Sr2MnGeO6 in Fm-3m
functional: r2SCAN+U
computed E_gap: 0.53 eV

Te₂BrCl in No. 12
functional: r2SCAN+D4
volume: 32.3 A^3/atom

Sm₄Fe₃PdO₁₂ in No. 2
functional: r2SCAN meta-GGA
remark: 4f moments left out
net spin moment: 0.05 μ_B/atom

MgMn₃As₂ in No. 189
functional: r2SCAN meta-GGA
formation energy per atom: -0.37 eV atom⁻¹

Cr2Se2BrCl in P3m1
functional: r2SCAN+rVV10
computed E_gap: 1.19 eV

Li2CaZn5Fe2O10 in P1
functional: r2SCAN meta-GGA
mass density: 4.54 g/cm3
decomposition energy ΔEd (compound minus competing phases): 53 meV atom⁻¹
cohesive energy per atom: 4.38 eV atom⁻¹

KAgO in Cmc21
functional: HSE06 hybrid DFT
computed smallest direct band-gap energy Eg,dir: 2.68 eV

CeIrGe in No. 109
functional: r2SCAN meta-GGA
net spin moment: 0.02 μ_B/atom

CsIOCl₂ in No. 32
functional: r2SCAN+rVV10
mass density: 3.85 g/cm3
decomposition energy ΔEd (compound minus competing phases): 158 meV atom⁻¹
cohesive energy per atom: 2.56 eV atom⁻¹

Pt₂TeCl₄ in No. 6, start: r²SCAN
functional: GW (G0W0 from r2SCAN)
computed E_gap: 2.80 eV

GaVF₄ in No. 12
functional: r2SCAN meta-GGA
remark: the magnetic order is undecided
largest atomic magnetic moment: 2.24 μB
μ0M: 0.45 T
energetic preference for ferromagnetism over the lowest-lying alternative ordering: 0.0 meV per magnetic atom

LiAcSiS4 in P31
functional: HSEsol
formation energy per atom: -1.57 eV atom⁻¹

Ba₂Ni₃O₅ in No. 119
functional: r2SCAN meta-GGA
volume: 14.7 A^3/atom

KSbS₂ in No. 15
functional: HSE06 hybrid DFT
computed E_gap: 2.21 eV
experiment: band gap 1.67 eV (polycrystal, 300 K, database entry flagged as not calculated)

SrRh2H7 in Fd-3m
functional: r2SCAN meta-GGA
volume: 8.6 A^3/atom

BeAl₂O₄ in No. 166
functional: HSE06 hybrid DFT
computed E_gap: 8.55 eV
experiment: BeAl2O4 (chrysoberyl, Pnma): band gap 9.0 eV (single crystal)

LiCdCl3 in R-3m
functional: HSE06+D3
computed smallest direct band-gap energy Eg,dir: 4.69 eV
mass density: 3.08 g/cm3
decomposition energy ΔEd (compound minus competing phases): 164 meV atom⁻¹

BeFe₂O₄ in No. 227
functional: r2SCAN meta-GGA
shear elastic modulus: 109 GPa
Young's modulus: 275 GPa

Cs2TlAlH6 in Fm-3m
functional: r2SCAN meta-GGA
net spin moment: 0.00 μ_B/atom

Co₂ZrPb in No. 225
functional: DFT (PBE)
volume: 16.2 A^3/atom

LiCuW4O12 in Immm
functional: r2SCAN meta-GGA
computed E_gap: 0.00 eV

Be₄MoO₃N₂ in No. 156
functional: r2SCAN meta-GGA
formation energy per atom: -2.11 eV atom⁻¹

CsInSe₂ in No. 122
functional: r2SCANh
computed E_gap: 2.40 eV
experiment: CsInSe2 (phase not stated): band gap 2.81 eV

LaRhGe in No. 62
functional: r2SCAN meta-GGA
mass density: 8.52 g/cm3
decomposition energy ΔEd (compound minus competing phases): 30 meV atom⁻¹
cohesive energy per atom: 5.37 eV atom⁻¹
D(EF): 0.305 per eV per atom